Calculated properties

| crystal | symmetry | system | theory | remark | result | lab value |
|---|---|---|---|---|---|---|
| ScRuCoP₂ | I4̄m2, No. 119 | - | DFT (r2SCAN) | - | calculated energy gap 0.00 eV | - |
| Sc₃HF₂Br₃I₃ | Cm, No. 8 | - | vdW-DF2 | - | cell volume per atom 24.8 A^3/atom | - |
| Mg₂CdZnSe₄ | Cm, No. 8 | under biaxial strain of +0.8% in the (001) plane | DD-r²SCANH | - | calculated energy gap 3.23 eV | - |
| Sc2GaAl2N5 | R3m | - | SevenNet-0+D3(BJ) (machine-learned potential) | - | formation energy -1.40 eV/atom | - |
| Ta₂W₄Mo | R3̄m, No. 166 | - | EAM (force field) | - | shear modulus (VRH average) 120.9 GPa; isotropic Young's modulus in the Voigt–Reuss–Hill (VRH) scheme 313.9 GPa; C11 429.3 GPa; C12 181.3 GPa; C13 172.6 GPa; C33 426.0 GPa | - |
| Cd₃Zn₂SeTe₄ | I4̄m2, No. 119 | - | DFT (LDA) | - | formation energy -0.27 eV/atom | - |
| BeCdGe₂As₄ | I4̄, No. 82 | uniaxial strain ε = -2% along [001] | hybrid DFT (HSE06) | - | min. optical phonon freq. at Γ (imag. as negative) 71.90 1/cm | - |
| HfVI6 | C2/m | +1.5% biaxial strain in the (0001) plane | DFT (LDA) | - | net magnetization 0.00 μB per atom | - |
| Y₂TiRh₃ | P4/mmm, No. 123 | - | PET-OMat-S (machine-learned potential) | - | C44 40.89 GPa; VRH Poisson's ratio 0.333; v_L (polycrystal) 4.884 km/s; aggregate shear-wave velocity V_S 2.443 km/s; Debye temperature Θ_D from the average sound velocity 309.2 K | - |
| L12 Pd3Sn | Pm-3m | -0.75% biaxial strain in the (111) plane | PBEsol+DMFT | - | largest long-lived d-shell local moment in the paramagnetic state 0.006 μB; max. instantaneous d moment 0.674 μB; ratio of the quasiparticle effective mass to the band mass 1.027 | - |
| CaAu₂GeS₄ | I222, No. 23 | - | DFT (PBEsol) | doubtful: it relaxed to a cell whose proportions differ from the given one's by over 8%; without LO-TO splitting | highest optical phonon frequency at Γ 371 1/cm | - |
| theta-alumina | C2/m, No. 12 | - | PET-OMAD-S (machine-learned potential) | - | Tr(κ_L)/3 at 300 K 34.68 W m-1 K-1; mean κ_lat of the monoisotopic crystal at T = 300 K 34.74 W m-1 K-1 | Al2O3 (sapphire (α), R-3c): thermal conductivity 30 W/(m K) (300 K) |
| RbCu₃TeSe | P3m1, No. 156 | - | DFT (PBEsol) | - | formation energy -0.27 eV/atom | - |
| RhPd5 | P4/mmm | -3% biaxial strain in the (100) plane, other dimensions held | TM | - | electronic density of states near the Fermi level (within about 0.2 eV) 1.832 states/eV per atom; elastic strain energy 43.77 meV per atom; mean biaxial stress (tension positive) -17.23 GPa | - |
| CSbO₃ | R3̄m, No. 166 | - | r²SCAN+D3(BJ)-ATM | - | CBM effective mass 0.39 m0 | - |
| Li₂SiSe₂S | Cc, No. 9 | - | SevenNet-l3i5 (machine-learned potential) | - | aggregate shear-wave velocity V_S 2.114 km/s; Debye temperature Θ_D from the average sound velocity 249.3 K | - |
| Ca₄AsP₁₁ | P1, No. 1 | - | hybrid DFT (HSE06) | - | calculated direct gap E_g,dir 1.965 eV | - |
| AuAsTe4 | C2/m | +1.5% uniaxial strain along [100], other dimensions held | DFT (PBEsol) | - | average distance from each atom to its closest neighbor 2.837 Å; shortest Au–X distance (X in the first shell) 2.809 Å; maximum distance from Au to its first-shell neighbors 2.856 Å | - |
| Sc2HfCu | P4/mmm | - | optB88-vdW | - | electronic density of states near the Fermi level (within about 0.2 eV) 1.063 states/eV per atom; average Fermi velocity 2.691 10⁵ m/s | - |
| CoPt | P4/nmm, No. 129 | in the unit cell of RuPt | DFT (r2SCAN) | - | min. optical phonon freq. at Γ (imag. as negative) 54.75 1/cm | - |
| InGa₅Se₅S | Cm, No. 8 | - | PET-OMAD-S+D3(BJ) (machine-learned potential) | - | formation energy -0.53 eV/atom | - |
| Cd₃ZnS₂Te₂ | R3m, No. 160 | - | DFT (r2SCAN) | without LO-TO splitting | highest optical phonon frequency at Γ 307 1/cm | - |
| NbB₄ | P6₃/mmc, No. 194 | - | TM | - | cell volume per atom 8.6 A^3/atom | - |
| CsRb3HFBr2 | Pm | - | r²SCAN+D3(BJ) | doubtful: it includes the strain energy of another functional's geometry | mixing enthalpy with respect to P2/m Rb₄HFBr₂ and P2/m Cs₄HFBr₂ 2.550 meV per atom | - |
| Zr₃WO₈ | P1, No. 1 | - | PET-MAD-S 1.6 (machine-learned potential) | - | shear modulus (VRH average) 90.13 GPa; isotropic Young's modulus in the Voigt–Reuss–Hill (VRH) scheme 234.7 GPa; highest Gamma-point phonon wavenumber of the calculated cell 722.7 1/cm; VRH Poisson's ratio 0.302; v_L (polycrystal) 6.675 km/s; aggregate shear-wave velocity V_S 3.554 km/s | - |
| Cs₂KOI | P4/mmm, No. 123 | - | DFT (PBEsol) | - | cell volume per atom 36.2 A^3/atom | - |
| Rb₂FeRuO₆ | R3m, No. 160 | - | DFT (LDA) | - | electronic density of states near the Fermi level (within about 0.4 eV) 0.318 states/eV per atom; spin polarisation near the Fermi level -10.01 %; largest atomic spin magnetic moment 1.063 μB | - |
| orthorhombic cesium lead bromide | - | uniaxial strain ε = +1.2% along [100] | DFT (r2SCAN) | - | cell volume per atom 38.6 A^3/atom | unstrained CsPbBr3 (Pnma): volume 39.83 Å³/atom (diffraction) |
| TiSn₃S₆Te₂ | P3m1, No. 156 | uniaxial strain ε = -3% along [112̄0] | r²SCAN+SOC | - | calculated energy gap 0.00 eV | - |
| Ta₅Pt | Cmmm, No. 65 | in the unit cell of V₅Pt | DFT (PBEsol) | - | min. optical phonon freq. at Γ (imag. as negative) 122.4 1/cm | - |
| VTaP₂ | P3̄m1, No. 164 | - | DFT (PBEsol) | - | incompressibility 199 GPa | - |
| Sr₂AgO₂Br | R3̄m, No. 166 | - | DSH | - | calculated direct gap E_g,dir 5.665 eV | - |